Simulation summary

ordered CdSe0.25Te0.75 in No. 156, Li(i)^0, 32-atom host supercell / TPSS / theoretical maximum gap around the Fermi energy 0.525 eV / theoretical E_gap (HOMO-LUMO) 0.000 eV
Ge2SiN4 in No. 122, Ge(Si)^0, 28-atom host supercell / HSE06@PBE / theoretical maximum gap around the Fermi energy 4.060 eV / theoretical E_gap (HOMO-LUMO) 4.060 eV
lanthanum yttrium oxide in No. 155, La(Y)^0, 40-atom host supercell / HSE06 / theoretical maximum gap around the Fermi energy 5.381 eV / theoretical E_gap (HOMO-LUMO) 5.381 eV
Ge3Si3N8 in P-6 / PBE0 / theoretical maximum gap around the Fermi energy 5.199 eV / theoretical E_gap (HOMO-LUMO) 5.199 eV
LaYAl2O6 (lanthanum yttrium aluminum oxide) in No. 155, V(La)^0, 40-atom host supercell / RPBE / theoretical maximum gap around the Fermi energy 4.590 eV / theoretical E_gap (HOMO-LUMO) 0.000 eV
KSrCO3F in No. 187 / HSE06@PBE / theoretical maximum gap around the Fermi energy 6.002 eV / theoretical E_gap (HOMO-LUMO) 6.002 eV; vs observed: optical gap = 6.36 eV (single crystal, UV transmission cut-off wavelength)
ordered CdS0.5Se0.5 in No. 115, S(Se)^0, biaxial ε∥ = +3% on (001), 32 atoms/cell / HSE06@PBE / theoretical maximum gap around the Fermi energy 1.526 eV / theoretical E_gap (HOMO-LUMO) 1.526 eV
zinc-blende hafnium monocarbide, Al(Hf), 1 in every 16 substituted / PBE / theoretical maximum gap around the Fermi energy 0.234 eV / theoretical E_gap (HOMO-LUMO) 0.000 eV
HfSiC2 in R3m, As substituting for C (next to 1 Hf and 3 Si), 1 in 14 / r2SCAN+rVV10 / theoretical maximum gap around the Fermi energy 1.425 eV / theoretical E_gap (HOMO-LUMO) 0.000 eV
ScInSi2O7 in No. 5 / PBEsol / theoretical maximum gap around the Fermi energy 3.568 eV / theoretical E_gap (HOMO-LUMO) 3.568 eV
TaNbO5 (tantalum niobium oxide) in No. 6, H(i)^0, 28-atom host supercell / PBE / theoretical maximum gap around the Fermi energy 1.594 eV / theoretical E_gap (HOMO-LUMO) 1.594 eV
potassium tetrachloropalladate in No. 123, with +0.75% equibiaxial strain applied parallel to (001) / vdW-DF-cx / theoretical maximum gap around the Fermi energy 2.664 eV / theoretical E_gap (HOMO-LUMO) 1.305 eV; vs observed: unstrained K2PdCl4 (P4/mmm): optical gap = 1.83 eV (single crystal, 8 K, optical absorption)
ordered W0.5Mo0.5SeTe in No. 156, Mo(W)^0 (site 1 of 2), 36-atom host supercell / B3LYP / theoretical maximum gap around the Fermi energy 1.330 eV / theoretical E_gap (HOMO-LUMO) 1.330 eV
monoclinic LaTaO4 in P21/c, neutral O vacancy (site 4 of 4), 24-atom cell / HSE03 / theoretical maximum gap around the Fermi energy 3.494 eV / theoretical E_gap (HOMO-LUMO) 1.115 eV
ordered Hf0.5Ti0.5O2 in No. 119, vanadium-on-Ti substitution, 1 in every 5 substituted / PBEsol / theoretical maximum gap around the Fermi energy 1.675 eV / theoretical E_gap (HOMO-LUMO) 0.000 eV; vs observed: Hf0.5Ti0.5O2 (orthorhombic, Pbcn): optical gap = 3.42 eV (nanostructure, nanocrystalline sputtered film, allowed indirect transition, optical transmission)
wurtzite gallium(III) arsenide, Al(Ga), 1 in every 24 substituted / LDA / theoretical maximum gap around the Fermi energy 0.338 eV / theoretical E_gap (HOMO-LUMO) 0.338 eV; vs observed: undoped GaAs (phase not stated): band gap = 1.42 eV (298 K, direct, intrinsic)